{"compound": "Ga2TaV", "space_group": "Amm2", "system": "+1.6% biaxial strain in the (001) plane", "method": "r²SCAN+SOC", "mean atomic volume [Å³ per atom]": 15.6}
{"compound": "Ag2PdTi", "space_group": "Pmmn", "method": "EAM (force field)", "mean atomic volume [Å³ per atom]": 16.8}
{"compound": "CoNiZn2", "space_group": "P4/mmm", "method": "HSE06", "mean atomic volume [Å³ per atom]": 11.6}
{"compound": "BaLi2Te2", "space_group": "I4/mmm", "method": "SCAN+rVV10", "mean atomic volume [Å³ per atom]": 28.3}
{"compound": "F5H2In", "space_group": "P1", "method": "r²SCAN+D3(BJ)", "mean atomic volume [Å³ per atom]": 11.8}
{"compound": "AsKZn", "space_group": "P-6m2", "method": "PBEsol+D3(BJ)", "mean atomic volume [Å³ per atom]": 24.5, "experiment": "AsKZn (P63/mmc): volume 26.43 Å³/atom (diffraction)"}
{"compound": "BiCdLi2MgSb", "space_group": "Pmm2", "method": "PET-MAD-S 1.6 (machine-learned potential)", "mean atomic volume [Å³ per atom]": 25.5}
{"compound": "HgGa2S2Se2", "space_group": "C2", "method": "PBEsol", "mean atomic volume [Å³ per atom]": 23.7}
{"compound": "Nb2PdC", "space_group": "R-3m", "method": "SevenNet-0 (machine-learned potential)", "mean atomic volume [Å³ per atom]": 14.8}
{"compound": "CdHg3Te4", "space_group": "P-43m", "method": "r²SCAN", "mean atomic volume [Å³ per atom]": 35.5}
{"compound": "Cl6Rb2Ta", "space_group": "Fm-3m", "method": "MACE-MPA-0 (machine-learned potential)", "mean atomic volume [Å³ per atom]": 30.4}
{"compound": "GeSiV", "space_group": "P3_212", "method": "PBEsol", "mean atomic volume [Å³ per atom]": 13.3}